[SevenNet-0+D3(BJ) (machine-learned potential)] SiO2 (space group C2), -1.6% biaxial strain in the (010) plane (remark: without LO-TO splitting): maximum zone-center phonon frequency (no LO-TO splitting) = 1173 1/cm [lab value: unstrained SiO2 (rutile (stishovite), P42/mnm): highest zone-centre phonon = 967 cm⁻¹ (Raman scattering)]
[mTASK] NaAlTe2 (space group C2): effective mass of electrons = 1.09 mₑ
[PET-OMat-S (machine-learned potential)] Sr3P2 (space group C2/m): bulk modulus B = 34 GPa
[r2SCAN] Sb2AlNAs2 (space group P3m1): ΔEf = 0.25 eV/atom
[PBEsol] NiRuSc2 (space group P4/mmm), external pressure of 20 GPa (remark: doubtful): DOS near EF (about ±0.2 eV) = 0.392 states/eV per atom, mean Fermi velocity ⟨vF⟩ = 4.086 10⁵ m/s
[PBEsol] NaLiSrBr4 (space group Cm), at 2 GPa: lowest Γ-point phonon frequency excluding acoustic modes (imaginary reported as negative) = 37.58 1/cm
[AK13] CaCdF4 (space group Pmmn), 2 + 2 superlattice: effective mass of electrons = 0.86 mₑ
[HSE06] SrCuGe (space group I41md): cell volume per atom = 23.4 Å3/atom
[r2SCAN] GaAl3C2O2 (space group Fmm2) (remark: doubtful): directional harmonic mean hole mass ⟨1/mh*⟩⁻¹ = 0.592 mₑ
[MACE-MPA-0 (machine-learned potential)] VZrCrRu (space group P4mm), on the lattice of TaZrCrRu (remark: without LO-TO splitting): maximum zone-center phonon frequency (no LO-TO splitting) = 189 1/cm
[r²SCAN+D3(BJ)] SbAs3O4F4 (space group P1): average ε∞ = 2.973, direction-averaged n(0) = 1.724
[HISS] KAg3ZrSe4 (space group P-43m): cell volume per atom = 30.8 Å3/atom